alpha-tellurium dioxide
functional: B3LYP
ε_∞: 4.42
experimental value: electronic permittivity 5.38 (alpha, tetragonal paratellurite, single crystal, along c, 300 K, FT-IR reflectance)

B3 beryllium telluride, on the r2SCAN structure
functional: r2SCAN with independent particles and HSE06's gap
ε_∞: 6.69
experimental value: electronic permittivity 7 (zinc blende, 298 K, infrared reflection)

GdFeO3 (gadolinium orthoferrite) [Pnma, #62], on the r2SCAN+D3 structure
functional: HSE
remark: on the structure from r²SCAN+D3
ε_∞: 5.11

2H-MoSe2 [P63/mmc]
functional: revPBE
remark: it relaxed far from the starting structure
ε_∞: 8.56
experimental value: electronic permittivity 17.1 (2H, in the basal plane, infrared reflectivity)

Cs2W3O9(TeO3) [P6_3, #173]
functional: B3LYP
ε_∞: 3.70

scheelite-type strontium tungstate
functional: HSEsol
ε_∞: 3.30

beta-lithium gallate
functional: PBE0
ε_∞: 2.98
experimental value: electronic permittivity 3.05 (along a)

Y3Fe5O12 (YIG) [Ia-3d, #230]
functional: revPBE+D3
ε_∞: 9.09
experimental value: electronic permittivity 5 (garnet, approximate value)

wolframite-type manganese tungstate
functional: revPBE
ε_∞: 6.69
experimental value: electronic permittivity 5.48 (monoclinic wolframite-type, single crystal, along b, 10 K, polarized infrared reflectivity)

wolframite-type magnesium molybdate
functional: r2SCAN+D3
ε_∞: 4.51

cubic scandium fluoride, on the r2SCAN+D4 structure
functional: r²SCAN
ε_∞: 2.12

spinel cadmium chromium sulfide [Fd-3m, #227]
functional: B3LYP
ε_∞: 7.44
experimental value: electronic permittivity 6.9 (295 K, far-infrared spectra)

α-zinc molybdate
functional: HSEsol
ε_∞: 3.33

rock-salt magnesium sulfide
functional: RPBE
ε_∞: 5.31
experimental value: electronic permittivity 5.11 (rock-salt)

cubic perovskite strontium titanate
functional: HSE
ε_∞: 5.07
experimental value: electronic permittivity 5.1 (cubic perovskite, single crystal, ellipsometry)

orthorhombic germanium monosulfide [Pnma, #62]
functional: HSE06+D3
remark: D3 may have made this false
ε_∞: 9.98
experimental value: electronic permittivity 14.8 (along c)